Computed values

orthorhombic Au1 Pd6 Zn2(010) slab (No. 69), 10.9 Å film by PBEsol -> average DOS within approximately ±0.2 eV of the Fermi level 0.614 states/eV per atom
MgHfSb (P4/nmm), (001) surface, 22.0 Å film by HSE06 -> average DOS within approximately ±0.2 eV of the Fermi level 0.235 states/eV per atom
C6 Hf5 Ta1, (010)-oriented film, about 15 Å thick ({110} on the underlying cubic axes) by HSE06 -> average DOS within approximately ±0.2 eV of the Fermi level 0.191 states/eV per atom
tetragonal Ge1 Hf2(100) slab (No. 140), 13.1 Å film by PBEsol -> average DOS within approximately ±0.2 eV of the Fermi level 0.632 states/eV per atom
cubic Ga12 Mn1(001) slab (No. 204), 7.5 Å film by HSE06 (remark: doubtful) -> average DOS within approximately ±0.2 eV of the Fermi level 0.314 states/eV per atom
MoCr, (110) film, about 10 Å thick by rVV10 -> average DOS within approximately ±0.2 eV of the Fermi level 0.973 states/eV per atom
LaZnSi (I-4m2), (100) surface, 6.3 Å film by r2SCAN+SOC -> average DOS within approximately ±0.2 eV of the Fermi level 0.792 states/eV per atom
Pt5 Rh1, (100)-oriented film, about 10 Å thick, with Ni for the outermost Pt by PBEsol -> average DOS within approximately ±0.2 eV of the Fermi level 1.713 states/eV per atom, DOS spin polarization near EF -23.94 %, largest local magnetic moment (spin contribution) 0.915 μ_B
tetragonal Pd3 Sc2 Y1(110) slab (No. 123), 7.1 Å film by HSE06 -> average DOS within approximately ±0.2 eV of the Fermi level 0.498 states/eV per atom
tetragonal Ge1 Nd1 Ti1 (No. 129) by PBEsol -> average DOS within approximately ±0.2 eV of the Fermi level 3.571 states/eV per atom, DOS spin polarization near EF 69.20 %, largest local magnetic moment (spin contribution) 3.167 μ_B [measured: ordered moment = 2.6 μB (for Nd, 2 K, neutron powder diffraction)]
trigonal Au1 In1 Pd2 Sn2(11-20) slab (No. 164), 9.1 Å film by r2SCAN+SOC -> average DOS within approximately ±0.2 eV of the Fermi level 0.407 states/eV per atom
tetragonal Co1 Fe4 Pt3(100) slab (No. 139), 7.5 Å film by PBEsol -> average DOS within approximately ±0.2 eV of the Fermi level 1.001 states/eV per atom, DOS spin polarization near EF -55.12 %, largest local magnetic moment (spin contribution) 3.079 μ_B
monoclinic Ir1 Pd1 Sr4(001) slab (No. 15), 9.6 Å film by r2SCAN+SOC -> average DOS within approximately ±0.2 eV of the Fermi level 0.664 states/eV per atom
TiNbAu (P4/nmm), (001) surface, 9.2 Å film by HSE06 -> average DOS within approximately ±0.2 eV of the Fermi level 0.991 states/eV per atom
tetragonal Ca1 In1 N1 (No. 129) by PBEsol -> average DOS within approximately ±0.2 eV of the Fermi level 0.124 states/eV per atom
NbWMo3 (I4mm), (100) surface, 11.1 Å film by HSE06 -> average DOS within approximately ±0.2 eV of the Fermi level 0.629 states/eV per atom
cubic ordered Mg0.5Zn0.5Ag(110) slab (No. 225), 11.3 Å film by vdW-DF3-opt2 -> average DOS within approximately ±0.2 eV of the Fermi level 0.384 states/eV per atom
tetragonal Ge3 Mo4 V1(101) slab (No. 140), 10.9 Å film by PBEsol -> average DOS within approximately ±0.2 eV of the Fermi level 0.771 states/eV per atom
AuCu3-type UIr3(111) slab, 11.6 Å film by HSEsol -> average DOS within approximately ±0.2 eV of the Fermi level 0.514 states/eV per atom
rhombohedral Al1 Ba1 Mg1 Pd1(11-20) slab (No. 160), 8.9 Å film by PBEsol -> average DOS within approximately ±0.2 eV of the Fermi level 0.826 states/eV per atom
Ni2Cu (C2/c), (001) surface, 8.1 Å film by HSEsol (remark: doubtful: the cells may be in different spin or electronic states, so their differences needn't come from the stated change) -> average DOS within approximately ±0.2 eV of the Fermi level 0.224 states/eV per atom, DOS spin polarization near EF 16.26 %, largest local magnetic moment (spin contribution) 0.970 μ_B
cubic Ti1 W3(110) slab (No. 225), 8.9 Å film by PBEsol -> average DOS within approximately ±0.2 eV of the Fermi level 0.903 states/eV per atom
tetragonal Cu4 Ni1 Pt5 (No. 123) by HSE12 -> average DOS within approximately ±0.2 eV of the Fermi level 0.337 states/eV per atom, DOS spin polarization near EF -8.08 %, largest local magnetic moment (spin contribution) 1.432 μ_B
Sc2Au2Zn3 (C2/m), (100) surface, 13.2 Å film by HSE06 -> average DOS within approximately ±0.2 eV of the Fermi level 0.418 states/eV per atom